Computed values

compound, space group, case, theory, remark, result, expt.
Pt2Mn2LaAs6, #15, -, PBE, -, net magnetic moment 0.00 μB per atom, -
rock-salt TiN, -, at 6 GPa, PBE, -, calculated band gap 0.00 eV, "TiN (rock-salt (B1), Fm-3m) at ambient pressure: band gap 0 eV (a metal, no gap)"
NbV2TiS8, #6, -, PBEsol, doubtful: the result may have an error that comes from the set-up or the analysis, mean distance from the S site to its first shell of neighbours 2.346 Å, -
TaYLi4O6, #5, "+2.4% uniaxial strain along [100], other dimensions held", PBE, -, mean electron effective mass 0.87 electron masses, -
CoMgBO4, #37, -, PBE+U, -, lattice constant a 8.201 Å; lattice constant b 14.64 Å; lattice constant c 5.433 Å, -
TaZr2TiSi4, #25, -, PBEsol, -, density of states within about 0.2 eV of the Fermi level 0.437 states/eV per atom, -
AlYO3, #167, -, PBEsol+D3(BJ)-ATM, -, volume 9.9 Å³ per atom, AlYO3 (P63/mmc): volume 12.34 Å³/atom (diffraction)
In3GaAlSb5, P1, P1 order with 47% unlike pairs, HSE06, doubtful: it includes the strain energy of another functional's geometry, energy relative to the Cm order with 37% unlike pairs -2.254 meV/atom, -
GaScCu2O4, #44, -, r²SCAN, -, mean electron effective mass 0.60 electron masses, -
Ag2CO3, P21/m, +1.5% biaxial strain in the (100) plane, PBEsol, -, volume 12.5 Å³ per atom, unstrained Ag2CO3 (P21/m): volume 12.57 Å³/atom (diffraction)
SnGeSiN4, #6, -1% biaxial strain in the (100) plane, PBE, -, "energy relative to the unstrained cell 2.005 meV/atom; mean in-plane stress, positive in tension -2.345 GPa", -
Ga4Al2Sb2PN3, Pm, -, MACE-MPA-0 (machine-learned potential), -, formation energy -0.27 eV per atom, -